First-principles data

| Compound | Space group | System | lab value | Theory | Cell volume per atom [A^3/atom] |
|---|---|---|---|---|---|
| Ce | P63/mmc | - | Ce (Fm-3m): volume = 34.37 Å³/atom (diffraction) | PET-OMat-S (machine-learned potential) | 27 |
| ordered In0.875Al0.125N | Pm | +1% biaxial strain in the (001) plane | - | r2SCAN | 15 |
| β-Ge3N4 | P63/m | - | - | PBEsol | 12 |
| BaAu4Bi2 | R-3m | -1% biaxial strain in the (0001) plane | - | PBE | 28 |
| ordered Ta0.5Nb0.5RuCo | Imm2 | -1.5% uniaxial strain along [010] | - | MACE-MPA-0 (machine-learned potential) | 14 |
| Cd6SnSe7 | I4/mmm | - | - | PBE | 24 |
| BaAlBO3F2 | P-62c | - | BaAlBO3F2 (P63/m): volume = 12.12 Å³/atom (diffraction) | revPBE | 13 |
| YScGa2O6 | P-3m1 | - | - | CHGNet 0.3.0 (machine-learned potential) | 12 |